First-principles data

* CdZnO2 in Pmc21, +3% uniaxial strain along [001], other dimensions held: PBE (remark: doubtful: the gap is so narrow that the bands may be crossed or inverted) computed VBM–CBM gap 0.09 eV
* ordered Zr0.5Ti0.5Ge2O6 in C2, strained +1.2% in shear between [001] and [010]: PBE mean distance to the closest neighbouring atom 1.792 Å, first-shell Ge bond distance (max.) 1.806 Å
* Pb2CrReO6 in Fm-3m: SevenNet-l3i5 (machine-learned potential) longitudinal sound velocity vl (polycrystalline) 4.463 km/s, aggregate shear-wave velocity VS 2.166 km/s, θD from elastic constants 310.5 K
* CdHg2Te3 in C2, -1.5% uniaxial strain along [100]: MACE-MPA-0 (machine-learned potential) strain energy per atom 0.600 meV atom⁻¹, applied uniaxial stress (σ > 0 for tension) -0.368 GPa
* NiB in P63/mmc, +1% biaxial strain in the (0001) plane: PET-OMat-S (machine-learned potential) (remark: without LO-TO splitting) highest optical phonon frequency at Γ 1143 1/cm
* FeSe, 2D sheet, uniaxial Δa/a0 = +2%, with a the shortest lattice vector: LDA (remark: doubtful) WF 4.60 eV
* β-P4S5, uniaxially strained by +0.75% along [001]: rev-vdW-DF2 volume 22.6 Å^3/atom [experiment: unstrained P4S5 (P21/m): volume 23.20 Å³/atom (diffraction)]
* Ga2AlPAs2 in P3m1, +2.4% uniaxial strain along [0001]: MACE-MPA-0 (machine-learned potential) volume 22.9 Å^3/atom
* ordered Hf0.25Zr0.75Se2 in Amm2: PBEsol volume 23.2 Å^3/atom
* AcN in P63mc, ε_biax = +0.75% in the (0001) plane: TPSS volume 25.0 Å^3/atom
* MnFeNi6 in P4/mmm: PBEsol volume 10.7 Å^3/atom
* ordered In0.5Al0.5N in R3m, uniaxially strained by +1.6% along [0001]: PBE volume 13.4 Å^3/atom